1. ZrSn3S8 (P3m1), niobium substituting for tin (Nb_{Sn}) (site 1 of 3), 1-in-9 replacement: r2SCAN+D3(BJ) lattice constant a 3.664 Å, lattice constant c 23.71 Å, mean distance from the doped site to its 6 nearest neighbours 2.493 Å, change in volume per atom -0.237 %
2. PtMn (P4/mmm), Cr substituting for Pt, 1 in 16: PBEsol lattice constant a 2.731 Å, lattice constant c 3.698 Å, mean distance from the doped site to its 12 nearest neighbours 2.676 Å, change in volume per atom -0.774 %
3. GdNiAl (P-62m): PBEsol lattice constant a 6.896 Å, lattice constant c 3.891 Å, density 7.552 g/cm³, mean distance to the nearest neighbour 2.671 Å, mean distance from Al to its 12 nearest neighbours 2.910 Å; vs experiment: a = 7.013, c = 3.914 Å (polycrystal, powder X-ray diffraction)
4. 4H-NbSe2 (P-6m2): r2SCAN+D3(BJ) lattice constant a 3.459 Å, lattice constant c 25.34 Å; vs experiment: a = 3.44, c = 25.24 Å (4Ha)
5. Cs4Cu2SbBi (Amm2), zinc substituting for copper (Zn_{Cu}), 25% Zn substitution: r²SCAN lattice constant a 6.818 Å, lattice constant b 11.90 Å, lattice constant c 8.288 Å, mean distance from the doped site to its 2 nearest neighbours 2.556 Å, change in volume per atom 1.115 %
6. Pb5SnS5Se (P3m1): r²SCAN lattice constant a 4.230 Å, lattice constant c 20.75 Å
7. Ti3Cu (P4/mmm): r²SCAN lattice constant a 2.886 Å, lattice constant c 7.531 Å, density 5.482 g/cm³, mean distance to the nearest neighbour 2.735 Å, shortest distance between two atoms 2.692 Å; vs experiment: a = 4.16, c = 3.59 Å (CuTi3 type)
8. In4Ga2P5As (Cm), selenium substituting for phosphorus (Se_{P}) (site 2 of 5), 1-in-15 replacement: r²SCAN lattice constant a 13.53 Å, lattice constant b 4.148 Å, lattice constant c 11.58 Å, mean distance from the doped site to its 4 nearest neighbours 2.672 Å, change in volume per atom 1.339 %
9. chalcopyrite MgSiP2: HSE06 lattice constant a 5.710 Å, lattice constant c 10.17 Å, density 2.290 g/cm³, mean distance to the nearest neighbour 2.321 Å, mean distance from Si to its 4 nearest neighbours 2.247 Å; vs experiment: a = 5.718 Å (chalcopyrite, 298 K), density = 2.29 g/cm³ (chalcopyrite, from lattice constants)
10. Zr2Ti2CrN5 (I4/mmm): r²SCAN lattice constant a 3.119 Å, lattice constant c 21.88 Å
11. ScTiCu4Al2 (P4/mmm), Hg substituting for Al (14-fold site), 1 in 8: r²SCAN lattice constant a 4.300 Å, lattice constant c 6.101 Å, mean distance from the doped site to its 14 nearest neighbours 2.883 Å, change in volume per atom 1.064 %
12. Ge2Si5C5Sn2 (R3m), In substituting for Ge (site 2 of 2), 1 in 6: r²SCAN lattice constant a 3.413 Å, lattice constant c 61.55 Å, mean distance from the doped site to its 4 nearest neighbours 2.444 Å, change in volume per atom 0.815 %